DFT results

formula  symmetry  case  functional  remark  result  measured
Ca2O6SnTa  P4/mmm, tetragonal  at 10 GPa  DFT (LDA)  -  volumetric strain -5.016 %  -
SbScSe2Te  -  2D slab, +1% biaxial strain in its plane  DFT-HSE06  doubtful  E_vac − E_CBM 3.9 eV  -
HfO4Ti  I-4m2, tetragonal  +2.4% biaxial strain in the (001) plane, other dimensions held  PET-MAD-S 1.6 (machine-learned potential)  -  strain energy 19.90 meV per atom; avg. in-plane stress (+ = tension) 9.856 GPa  -
STi  F-43m, cubic  -  DFT-PBEsol  -  theoretical band-gap energy 0.0 eV  -
Ge2MoNiPd2  P-4m2, tetragonal  -  DFT-PBEsol  -  formation energy -0.2 eV atom⁻¹  -
Er2Ga5Ni3  Ibam, orthorhombic  -  DFT-PBE  -  formation energy -0.6 eV atom⁻¹  -
Ge3MoSi5W3  P4mm, tetragonal  +1.2% biaxial strain in the (001) plane  PET-OMAD-S (machine-learned potential)  -  V/N 14 Å³ per atom  -
IrMoO5  Amm2, orthorhombic  -  DFT-PBEsol  -  V/N 13 Å³ per atom  -
PtS4Ta  P2/m, monoclinic  at 0.5 GPa  PBE+D3(BJ)  -  density of states within about 0.2 eV of the Fermi energy 0.560 states/eV per atom  -
Pt2Si  I4/mmm, tetragonal  -  DFT-r2SCAN  -  V/N 15 Å³ per atom  volume 15.49 Å³/atom (diffraction)
OP2SiTi  Cc, monoclinic  -  SevenNet-0 (machine-learned potential)  -  Debye temperature derived from elastic moduli 286.9 K  -
hexagonal GeSb4Te7  P-3m1, trigonal  -  MACE-MPA-0 (machine-learned potential)  doubtful: it includes the strain energy of another functional's geometry  formation energy -0.2 eV atom⁻¹  formation enthalpy -135.32 kJ/mol (layered tetradymite-like, 298 K, silver-saturated, extrapolated from 455-505 K, EMF of galvanic cells)
AsBrW  P-6m2, hexagonal  -  PBE+D3(BJ)  -  V/N 19 Å³ per atom  -
TiN  P63/mmc  -  DFT-PBE  doubtful  average electron speed at the Fermi level 3.570 10⁵ m/s  -
Al4N3P  P-43m, cubic  -  DFT-r2SCAN  -  bulk modulus B_0 162 GPa  -
In4S2SeTe  P3m1, trigonal  -  HSE06@PBE  -  theoretical band-gap energy 0.7 eV  -